Computed values

- monoclinic Li<sub>4</sub>Mn<sub>3</sub>Nb<sub>3</sub>O<sub>16</sub>Te<sub>2</sub> (No. 8), under uniaxial strain of +2.4% in the [010] direction: DFT-HSE06 (remark: not the ground state) net magnetic moment μ 0.50 μB/atom
- orthorhombic BaFe<sub>2</sub>I<sub>2</sub>P<sub>2</sub> (No. 71), antiferromagnetic order between adjacent (100) planes: DFT-PBE net magnetic moment μ 0.00 μB/atom
- hexagonal Fe<sub>3</sub>Mn<sub>3</sub>Sn<sub>2</sub> (No. 187), (0001) plane strained biaxially by -1.5%: DFT-PBE net magnetic moment μ 1.49 μB/atom
- VS2, sheet: RPBE net magnetic moment μ 0.32 μB/atom
- orthorhombic Ni<sub>3</sub>Pd (No. 59): DFT-PBEsol net magnetic moment μ 0.59 μB/atom [experimental value: Ni0.75Pd0.25 (alloy, Fm-3m): saturation moment per atom 0.59 μB]
- Fe2CoPtB4 (Pm): DFT-PBEsol net magnetic moment μ 0.12 μB/atom
- W3VS7Se (P3m1), +2% biaxial strain in the (0001) plane: PBE+D3(BJ) net magnetic moment μ 0.06 μB/atom
- tetragonal CaO<sub>4</sub>SrV (No. 107), under +3% shear between [110] and [001]: DFT (LDA) net magnetic moment μ 0.11 μB/atom
- BaCaMn2Bi4 (P4mm), +2% biaxial strain in the (100) plane: WC (remark: not the ground state) net magnetic moment μ 0.99 μB/atom
- tetragonal AsCrK (No. 129): DFT-PBE net magnetic moment μ 0.00 μB/atom
- rhombohedral AsBrCrCu (No. 160): RPBE net magnetic moment μ 0.75 μB/atom
- monoclinic Co<sub>3</sub>Fe<sub>3</sub>Ni<sub>4</sub>Pd<sub>2</sub> (No. 8): DFT-PBEsol net magnetic moment μ 1.35 μB/atom
- Hf2VTiN4 (Cmmm): DFT (LDA) net magnetic moment μ 0.10 μB/atom
- tetragonal AlCMn<sub>2</sub>Sc (No. 123), antiferromagnetic order between adjacent (001) planes: DFT-PBEsol net magnetic moment μ 0.00 μB/atom
- tetragonal Co<sub>2</sub>Cu<sub>7</sub>Fe<sub>3</sub> (No. 115): RPBE net magnetic moment μ 0.97 μB/atom
- B20 MnSi (No. 198), (001) plane strained biaxially by -1.5%: DFT (LDA) net magnetic moment μ 0.30 μB/atom [experimental value: unstrained MnSi (P213): saturation moment per atom 0.2 μB (below Curie temperature)]